Computed values

1. monoclinic Al(CO₃)(OH) (space group P2₁): DFT-HSE06 magnetic moment 0.00 μ_B/atom
2. orthorhombic calcium nickel fluoride (CaNiF₅) (space group Immm): r²SCAN+U formation enthalpy -2.86 eV atom⁻¹
3. cubic thorium nickel antimonide (Th₃Ni₃Sb₄) (space group I4̄3d): DFT-HSE06 calculated direct band gap 1.19 eV
4. orthorhombic rubidium potassium iron sulfide (Rb₂KFe₂S₄) (space group Cmcm): DFT-r2SCAN calculated band gap 1.51 eV
5. Cs3Y2Sb3 (space group Pmmn): DFT-r2SCAN magnetic moment 0.00 μ_B/atom
6. tetragonal cobalt(II) selenide: DFT-HSE06 calculated band gap 1.01 eV
7. orthorhombic barium manganese oxide (Ba₅Mn₂O₉) (space group Imm2): PBE+U ρ_calc 5.93 g/cm^3
8. Ta2S (space group P-3m1): r²SCAN+rVV10 formation enthalpy -0.49 eV atom⁻¹
9. RbLuOF2 (space group P4/mmm): DFT-HSE06 calculated band gap 4.76 eV
10. orthorhombic rubidium manganese sulfide (Rb₂MnS₂) (space group Ibam): DFT-r2SCAN cell volume per atom 29.4 Å³ per atom; vs expt.: volume = 29.44 Å³/atom (diffraction)
11. tetragonal NiMoO₄ (nickel molybdate) (space group I4₁md): r²SCAN+U magnetic moment 0.33 μ_B/atom
12. Mn5Cl8 (space group P-3m1): r²SCAN+U+rVV10 ρ_calc 3.16 g/cm^3, energy above the lowest-energy combination of other phases 67 meV per atom
13. pyrochlore cadmium osmate: DFT-r2SCAN calculated band gap 0.36 eV; vs expt.: band gap = 0.08 eV (pyrochlore, resistivity)
14. orthorhombic WO₃ (tungsten trioxide) (space group Pnma): DFT-r2SCAN cell volume per atom 12.9 Å³ per atom; vs expt.: WO3 (P21/c): volume = 13.24 Å³/atom (diffraction)
15. monoclinic europium aluminum fluoride (Eu₂AlF₇) (space group P2₁/c): DFT-PBE calculated direct band gap 0.46 eV
16. orthorhombic SiPN (space group Pnma): HSEsol formation enthalpy -0.67 eV atom⁻¹
17. monoclinic lithium chromium vanadium oxide (LiCrV₃O₅) (space group P2₁/m), transition: Néel: r²SCAN linear response paramagnetic Curie temperature θ_p from linear-response theory -1413 K
18. orthorhombic CsI₃ (cesium triiodide) (space group Pnma): DFT-HSE06 calculated band gap 2.67 eV; vs expt.: band gap = 1.79 eV (single crystal)
19. K2BaSnS4 (space group I-42m): r²SCAN+rVV10 magnetic moment 0.00 μ_B/atom
20. monoclinic VOBrCl (space group C2): r²SCAN+rVV10 formation enthalpy -1.82 eV atom⁻¹
21. Ag2CoI4 (space group I-42m): a test of r²SCAN+U+rVV10's magnetic order (no splitting calculated) HSE06 mean altermagnetic band splitting 0.000 eV
22. PrCo2Ge2 (space group I4/mmm): DFT-PBE (remark: 4f moments left out) maximum magnetic moment on an individual atom 0.33 μB, saturation magnetisation μ_0M_s 0.00 T, abs(P(E_F)) 0.0 %, FM stabilisation energy against the most favourable competing order -2 meV per magnetic atom
23. La4Sc3O10 (space group I4/mmm): DFT-PBE calculated band gap 0.00 eV
24. rhombohedral Ce-Ru-Al compound CeRu₅Al₄ (space group R3̄m): DFT-r2SCAN ρ_calc 8.64 g/cm^3, cohesive energy E_c 5.61 eV atom⁻¹, density of states at the Fermi level 0.409 per eV per atom
25. orthorhombic manganese iron oxide (MnFeO₃) (space group Pnma): DFT-r2SCAN cell volume per atom 11.1 Å³ per atom
26. hexagonal barium copper antimonide (BaCuSb) (space group P6₃/mmc): r²SCANh formation enthalpy -0.90 eV atom⁻¹
27. Co7PN (space group F-43m): DFT-PBE ρ_calc 8.19 g/cm^3, energy above the lowest-energy combination of other phases 193 meV per atom, cohesive energy E_c 4.88 eV atom⁻¹, density of states at the Fermi level 1.12 per eV per atom
28. hexagonal barium manganese iron oxide (Ba₃MnFe₂O₉) (space group P6₃mc): DFT-HSE06 calculated band gap 2.27 eV
29. AuPO3 (space group R32): DFT-PBE cell volume per atom 34.3 Å³ per atom
30. rhombohedral tungsten rhenium carbide (W₄Re₂C₅) (space group R3̄m): DFT-r2SCAN bulk modulus K 407 GPa
31. EuH2B2O3 (space group P31m): DFT-r2SCAN ρ_calc 5.19 g/cm^3, energy above the lowest-energy combination of other phases 11 meV per atom, cohesive energy E_c 5.49 eV atom⁻¹
32. BaLaCuSe3 (space group Cmcm): DFT-PBE magnetic moment 0.00 μ_B/atom